First-principles data

GeAl2O4 (Fd-3m)
functional: MACE-MPA-0 (machine-learned potential)
V/N: 11.2 Å^3/atom

NbW6MoPt4 (Pm), (010) plane strained biaxially by +2%
functional: SevenNet-l3i5 (machine-learned potential)
E(ε) − E(0): 13.10 meV per atom
mean in-plane stress σ_∥ (positive = tensile): 6.238 GPa

Ta3Se4S2, 2D sheet
functional: GGA-PBEsol
workfunction: 4.84 eV

ZrAl (P4/mmm), under uniaxial strain of -0.8% in the [001] direction
functional: GGA-PBEsol
V/N: 18.7 Å^3/atom

tetragonal zirconia, at 3 GPa
functional: GW (G0W0 from LDA)
calculated E_g: 5.77 eV
experiment: ZrO2 (tetragonal, P42/nmc) at ambient pressure: band gap 5.8 eV

GdPd2Cd4 (P42/mnm)
functional: PBE+U
V/N: 21.8 Å^3/atom

coesite (silica)
functional: GGA-PBEsol
wavenumber of the lowest-lying optical phonon at the Brillouin zone centre (negative if imaginary): 75.93 cm^-1

TiSiC2 (P3m1)
functional: r²SCAN
stiffness matrix element C33: 352.6 GPa
stiffness matrix element C44: 51.79 GPa
Poisson's ratio ν_H in the Hill approximation: 0.306
longitudinal sound velocity v_l (polycrystalline): 9.292 km s⁻¹
polycrystalline transverse sound velocity: 4.914 km s⁻¹
elastic Debye temperature θ_D: 720.5 K

Li3CuV2O6 (C2/m)
functional: PBE+U
net magnetization: 0.17 Bohr magnetons per atom

Sn2GeSiO8 (Pm), (001) plane strained biaxially by +3%
functional: GGA-PBEsol
m_e*: 0.21 m_0

Cd3MgS2Se2 (Cmm2)
functional: GGA-PBEsol
formation energy from the elements: -0.76 eV per atom

SnGeSi4 (P3m1), +1.5% [1-100] uniaxial strain, lateral dimensions fixed
functional: GGA-PBE
mean nearest-neighbor separation: 2.432 Å
distance from tin to the closest atom in its first coordination shell: 2.544 Å
longest Sn–X distance (X = first-shell neighbor): 2.631 Å

SrAgMnAs2 (I-4m2)
functional: GGA-PBEsol
average DOS within approximately ±0.2 eV of the Fermi level: 0.282 states/eV per atom
spin polarization near the Fermi level: 51.89 %
largest local magnetic moment (spin contribution): 3.648 Bohr magnetons

InGaAsSb (P3m1)
functional: DFT-LDA
average DOS within approximately ±0.2 eV of the Fermi level: 0.126 states/eV per atom

cubic perovskite cesium lead fluoride
functional: GGA-PBE
a: 4.896 Å
density: 5.620 g/cm^3
mean nearest-neighbor separation: 2.651 Å
minimum distance from Pb to any other atom: 2.448 Å
experiment: a = 4.803 Å (298 K, neutron powder diffraction), density 6 g/cm³

Zn2CdPb (F-43m)
functional: r²SCAN
formation energy from the elements: 0.29 eV per atom